Calculated properties

LiNbO3-type PbZnO3; r2SCAN; volume: 12.3 Å³ per atom
tetragonal CuPd5 [P4/mmm]; PBEsol; volume: 14.0 Å³ per atom
SnPb4SeTe4 [I4/mmm]; PET-MAD-S 1.6 (machine-learned potential); volume: 33.7 Å³ per atom
monoclinic CdSr2GeN [P21/m], -2% biaxial strain in the (001) plane; PBEsol; volume: 23.6 Å³ per atom
orthorhombic IrHfSi [Pnma]; r2SCAN; volume: 15.7 Å³ per atom
NaCl-type tin selenide, +2.25% biaxial strain in the (111) plane; revM06; volume: 27.8 Å³ per atom; vs measured: unstrained SnSe (Fm-3m): volume = 27.27 Å³/atom (diffraction)
triclinic NbMn2CaO6 [P1]; PBEsol; volume: 11.5 Å³ per atom
Zr2MoSb [P4/mmm]; PBEsol; volume: 19.7 Å³ per atom
dhcp aluminum, +1.5% biaxial strain in the (0001) plane; PBEsol; volume: 16.5 Å³ per atom; vs measured: unstrained Al (Fm-3m): volume = 16.60 Å³/atom (diffraction)
orthorhombic Cd2Mg2TeSe3 [Fmm2]; PBEsol; volume: 28.6 Å³ per atom
C14 Co2Ta [P63/mmc], +1.2% biaxial strain in the (10-10) plane; r2SCAN; volume: 12.5 Å³ per atom; vs measured: unstrained Co2Ta (Fd-3m): volume = 12.59 Å³/atom (diffraction)
tetragonal Al2ScGaN4 [I-4m2]; HSE06; volume: 9.4 Å³ per atom
tetragonal CdAg8 [I4/mmm]; GFN1-xTB (tight binding); volume: 18.8 Å³ per atom
triclinic C10H6N2O4 [P-1], at 4.5 GPa; HSE06+D3(BJ) (remark: doubtful: the cell isn't fully relaxed); volume: 8.4 Å³ per atom; vs measured: C10H6N2O4 (P-1) at ambient pressure: volume = 10.78 Å³/atom (diffraction)
Pd6Si [P4/mmm], at 4 GPa; r2SCAN+SOC; volume: 14.8 Å³ per atom
In4Bi [P-3m1]; PET-OMAD-S (machine-learned potential); volume: 26.9 Å³ per atom
triclinic C4H12F4O2Se2Sn2 [P-1], at 1 GPa; r2SCAN+D3(BJ)-ATM; volume: 11.1 Å³ per atom
tetragonal Ga5IrNb [P4/mmm]; mBEEF; volume: 16.0 Å³ per atom
rhombohedral bismuth; BEEF-vdW; volume: 38.8 Å³ per atom; vs measured: volume = 35.07 Å³/atom (78 K, diffraction)
tetragonal TiZrHf6As2 [P4/mmm]; SevenNet-l3i5 (machine-learned potential); volume: 24.4 Å³ per atom
tetragonal Sc2Sr2O5 [P4/mmm], -2% uniaxial strain along [100]; rigid-ion Morse (force field); volume: 14.8 Å³ per atom
UCoGe [P63/mmc]; r2SCAN (remark: doubtful); volume: 16.6 Å³ per atom
triclinic Ag4SiGeS6 [P1], +1% uniaxial strain along [100]; r2SCAN; volume: 21.7 Å³ per atom
monoclinic B6As5Sb [Pm]; LDA; volume: 14.1 Å³ per atom
rhombohedral Ga7As6Sb [R3m], +1% biaxial strain in the (0001) plane; PET-OMat-S (machine-learned potential); volume: 25.1 Å³ per atom
NbNiPt [Pma2]; MACE-MPA-0 (machine-learned potential); volume: 14.8 Å³ per atom
tetragonal WTa2Ge2 [P4/mbm], +3% biaxial strain in the (001) plane; PBEsol; volume: 16.3 Å³ per atom
tetragonal AlInMgTe4 [I-4]; PBE0; volume: 34.0 Å³ per atom
In3Al3Sb2As4 [P3m1]; MACE-MPA-0 (machine-learned potential); volume: 28.6 Å³ per atom
4H-germanium carbide, -3% uniaxial strain along [0001]; GFN1-xTB (tight binding); volume: 12.2 Å³ per atom
L12 Ga3Sc [Pm-3m]; MACE-MPA-0 (machine-learned potential); volume: 17.6 Å³ per atom; vs measured: volume = 17.17 Å³/atom (diffraction)
cubic Pt3Li [Pm-3m]; PET-OMat-S (machine-learned potential); volume: 14.5 Å³ per atom